HfTi2C2 (space group No. 156) (external pressure of 5 GPa) was studied in LAK, where its density of states within about 0.2 eV of the Fermi energy equals 0.336 states/eV per atom.

Ga4NPAs2 (space group No. 115) was studied in r2SCAN, where its threshold energy for strong absorption (10 per micrometer) equals 1.786 eV, its power reflection coefficient at 589 nm equals 31.99 %, its optical constant n at 589 nm equals 3.500, its optical constant k at λ = 589 nm equals 0.580, its optical constant n at 193 nm equals 1.688 and its optical constant k at λ = 193 nm equals 2.742.

Within PBEsol, VTaS4 (space group No. 2) (remark: doubtful: the average over energy may be far from the value at the Fermi level itself, and can even change the other way) is found to have a density of states within about 0.4 eV of the Fermi energy of 0.612 states/eV per atom.

CBr4 (space group No. 15) (external pressure of 8 GPa) was studied in rVV10, where its mean atomic volume equals 21.5 A^3/atom.

Cu2CdGeS2Te2 (space group Fmm2) was studied in LDA (remark: doubtful: it includes the strain energy of another functional's geometry), where its enthalpy of formation equals -0.25 eV atom⁻¹.

Mg2AgGaTe3Se (space group Cm) was studied in r2SCAN, where its density equals 4.696 g/cm^3, its ⟨d_NN⟩ equals 2.582 Å, its a-axis lattice constant equals 8.936 Å, its unit-cell edge length b equals 8.961 Å, its unit-cell parameter c equals 7.502 Å and its angle between the a and c axes of the conventional cell equals 125.9 °.

zircon-type ScVO4 was studied in N12-SX, where its calculated direct gap E_g,dir equals 4.262 eV and its median energy of optical transitions equals 8.249 eV. As measured, it has an optical gap of 3.49 eV (77 K, lowest band of the luminescence excitation spectrum).

Within PET-OMAD-S (machine-learned potential), Mg3Se2S (space group No. 6) is found to have an enthalpy of formation of -1.28 eV atom⁻¹.

Within r2SCAN, V3PtN (space group Pm-3m) (remark: without LO-TO splitting) is found to have a highest Γ-point phonon frequency of 708 cm^-1.

C12H14N4O6Zn (space group No. 2) was studied in DSH, where its calculated band gap equals 6.19 eV.

Hf5Te4 (space group No. 87) was studied in r2SCAN+SOC, where its density of states within about 0.2 eV of the Fermi energy equals 0.537 states/eV per atom.

Ag4TeSeS6 (space group No. 1) was studied in HSE06, where its calculated direct gap E_g,dir equals 2.260 eV and its median energy of optical transitions equals 5.436 eV.

Within rVV10, C10H22MnN4O16P4 (space group No. 2) (external pressure of 5 GPa) is found to have a lowest optical phonon frequency at Γ (imaginary shown as negative) of 64.26 cm^-1.

PtSbS (space group P213) was studied in MS-PBEl, where its density of states within about 0.4 eV of the Fermi energy equals 0.413 states/eV per atom.

B19 MoRh (space group No. 51) ((100) biaxial strain, ε = -1%) was studied in SevenNet-0 (machine-learned potential), where its mean atomic volume equals 14.7 A^3/atom.

Within PBEsol+DMFT, CrTi3C2N2 (space group P-6m2) (on the lattice of CrMo3C2N2) is found to have a calculated band gap of 0.00 eV.

Zr10CrW (space group P-1) (-0.8% biaxial strain in the (001) plane) was studied in HSE06, where its calculated band gap equals 0.00 eV.

Within PBEsol, Rb3TeO3F3 (space group R3) is found to have a bulk modulus of 33 GPa.

Ti2GeSiO8 (space group No. 82) was studied in MS2 (remark: doubtful), where its orientationally averaged effective hole mass (harmonic average) equals 1.640 m0.

Ti5WMn4 (space group P4/mmm) (at 8 GPa) was studied in MACE-MPA-0 (machine-learned potential), where its mean atomic volume equals 13.2 A^3/atom.

Within r2SCAN, AuAgGa2 (space group No. 63) (keeping the AuZnGa2 lattice) is found to have a ⟨d_NN⟩ of 2.577 Å and a mean bond length between the Ag site and its 13 nearest neighbours of 3.016 Å.

Cd4Zn4Se7Te (space group No. 25) (applied [001]–[100] shear of +1.5%) was studied in GW (G0W0 from HSE06), where its calculated band gap equals 1.78 eV.

simple hexagonal Sn was studied in HSE06, where its calculated band gap equals 0.00 eV. When Sn (α) is measured, the band gap is 0.0 eV (0 K, direct).

Cs2BaCd2Te4 (space group No. 12) was studied in SevenNet-0 (machine-learned potential), where its bulk modulus equals 14 GPa.